optB88-vdW gives Hf4TiMo in #38 a density of states within about 0.2 eV of the Fermi level of 1.201 states/eV per atom. As measured, unstrained Sr2Nb2O7 (Cmc21) has a volume of 13.58 Å³/atom (diffraction). r²SCAN gives layered perovskite strontium pyroniobate in #36 (under biaxial strain of -4.5% in the (001) plane) a volume of 13.4 Å³ per atom. MACE-MPA-0 (machine-learned potential) gives In4BP5 in #119 an energy of formation of -0.03 eV per atom. r²SCAN predicts that Ni5Si in #12 has a mean distance from the Ni site to its 12 nearest neighbours of 2.456 Å. AM05 gives ZrMnNi6 in #123 a net moment of 0.54 μB per atom. r²SCAN gives Hf7Mo in P4/mmm a volume of 21.5 Å³ per atom. HSE06 gives Ru2CoPt4Cu in #123 a density of states within about 0.2 eV of the Fermi level of 0.472 states/eV per atom, a spin polarisation near the Fermi level of 17.82 % and a largest spin moment on one atom of 2.389 μB. DSH gives C2H8N2 in #14 (under 4 GPa pressure) a calculated band gap of 8.24 eV.